DFT results

According to r2SCAN, GaHg$_5$Mn$_2$ (#55) (remark: not the ground state) has a net moment of 0.00 μB per atom. According to rev-vdW-DF2, ZnTe (#166) has a volume of 28.1 Å³ per atom. When ZnTe (F-43m) is measured, the volume is 28.22 Å³/atom (diffraction). At the PBEsol level, Rh$_3$Pu (#221) (remark: doubtful) shows a density of states within about 0.2 eV of the Fermi level of 4.199 states/eV per atom. According to PBEsol, CsCl-type BaO (#221) has a calculated band gap of 1.64 eV. Experiment gives BaO (Fm-3m) a band gap of 4.2 eV (single crystal). According to AM05, CaAgTeF (P4/nmm) has a calculated band gap of 1.25 eV. According to r2SCAN+D3(BJ), BS (#42) has a calculated band gap of 2.20 eV. Experimentally, BS (rhombohedral layered r-BS, R-3m) has a band gap of 3.1 eV (powder, 300 K, UV-visible absorption spectroscopy). According to PBEsol, NiCo$_2$Mn (#123) has a longitudinal speed of sound in a polycrystal of 6.735 km/s, a transverse speed of sound in a polycrystal of 3.822 km/s and an elastic Debye temperature of 581.4 K. According to SevenNet-l3i5 (machine-learned potential), Si$_2$CN$_4$ (#41) (-1% uniaxial strain parallel to [010]) has an energy relative to the unstrained cell of 1.511 meV/atom and a uniaxial stress, positive in tension of -3.592 GPa. According to HSE06, NiPbO$_3$ (#221) has a volume of 10.7 Å³ per atom. At the PBEsol level, Al$_3$Ni$_3$Ru$_2$Si$_2$ (#38) (+3% biaxial strain parallel to (001)) shows a calculated band gap of 0.00 eV. At the PBEsol level, wurtzite AlAs (+1% uniaxial strain parallel to [0001]) shows a lowest optical phonon at the zone centre (negative if imaginary) of 68.52 cm⁻¹, a mean electronic relative permittivity of 9.571 and a long-wavelength refractive index (mean over directions) of 3.094. As measured, unstrained AlAs (F-43m) has a refractive index of 3.18 (at the band-gap energy). As measured, unstrained AlAs (zincblende, F-43m) has an electronic permittivity of 8.16. At the PBEsol+DMFT level, Nb$_2$PdSe$_6$ (#12) (-0.5% biaxial strain parallel to (100)) shows a largest lasting moment of a d shell in the paramagnet of 0.058 μB, a largest instantaneous moment of a d shell of 1.673 μB and a mass enhancement of the quasiparticles of 1.071.